With r²SCAN, we obtain for Ni₂Sn₃As₃ (nickel tin arsenide) (R3̄) a volume per atom of 21 A^3/atom. Calculations on Rb₂InH₃ (rubidium indium hydride) (P3̄m1) with HSEsol yield a volume per atom of 24 A^3/atom. Calculations on the Pt-Cu-Cd compound Pt₂CuCd (P4/mmm) (non-spin-polarized) with r²SCAN yield a volume per atom of 15 A^3/atom. Calculations on La5NiSn2 (Fmmm) with r²SCAN yield a volume per atom of 31 A^3/atom. With r2SCAN+U, we obtain for Ba₄FeO₅ (barium iron oxide) (Cmcm) a volume per atom of 20 A^3/atom. Calculations on NaRh₂H₇ (sodium rhodium hydride) (I4/mmm) with r²SCAN yield a volume per atom of 9 A^3/atom. With vdW-DF3-opt2, we obtain for defect chalcopyrite Ga₂CdS₄ (I4̄) a volume per atom of 22 A^3/atom. In the lab, it shows a volume of 22.37 Å³/atom (diffraction). With r²SCAN, we obtain for LiSrAs (lithium strontium arsenide) (Pnma) a volume per atom of 23 A^3/atom. When LiSrAs (Pnma) is measured, the volume is 23.13 Å³/atom (295 K, diffraction).